First-principles data

Crystal	Space group	Theory	Energy of formation [eV/atom]	measured
KO<sub>3</sub>Br	R3m, #160	LAK	-0.80	formation enthalpy = -0.7467 eV/atom (298 K)
NbTaW2	Cmm2	GGA-PBEsol	-0.05	-
3R-CaSi2	R-3m	GGA-PBEsol	-0.42	CaSi2 (6-layer polytype, R-3m): formation enthalpy = -113.4 kJ/mol (powder, 298 K, Knudsen effusion mass spectrometry and microbalance)
ZrNbCN	I4<sub>1</sub>md, #109	PET-OMat-S (machine-learned potential)	-1.09	-
VMo<sub>2</sub>B<sub>6</sub>	R-3m, #166	GGA-PBE	-0.44	-
La<sub>4</sub>SbP<sub>3</sub>	Pm-3m, #221	GGA-PBE	-1.44	-
3R-LaCuO<sub>2</sub>	-	LDA	-2.56	-
MoRhAl<sub>2</sub>	P4/mmm, #123	r²SCAN	-0.54	-